DFT results

As measured, CoSi2 (Fm-3m) has a work function of 4.77 eV (photoemission in ultrahigh vacuum). Calculations on the (2 2 1) surface of cobalt disilicide (Fm-3m, no. 225) (outer planes as cut: Si2/Co/Si2/Co at depths of 0.0/0.4/0.9/1.3 Å) with RPBE//rev-vdW-DF2 (remark: not checked against measurements) yield a workfunction of 4.97 eV.
With r²SCAN+rVV10//rev-vdW-DF2, we obtain for the (1 0 2) surface of vanadium trialuminide (I4/mmm, no. 139) (axes: 3.8 × 3.8 × 8.3 Å) (remark: not checked against measurements) a workfunction of 4.13 eV.
In experiments on NiSi (Pnma), the work function is 4.82 eV. Calculations on the (1 0 1) surface of nickel monosilicide (Pnma, no. 62) (outer planes as cut: Si/Si/Si/Ni at depths of 0.0/0.7/1.4/1.5 Å, axes: 5.2 × 3.4 × 5.6 Å) with RPBE//rev-vdW-DF2 (remark: not checked against measurements) yield a workfunction of 4.84 eV.
With RPBE, we obtain for Zn_ML/Cu(111) (pseudomorphic) (remark: the added element's arrangement is assumed) a workfunction of 4.29 eV.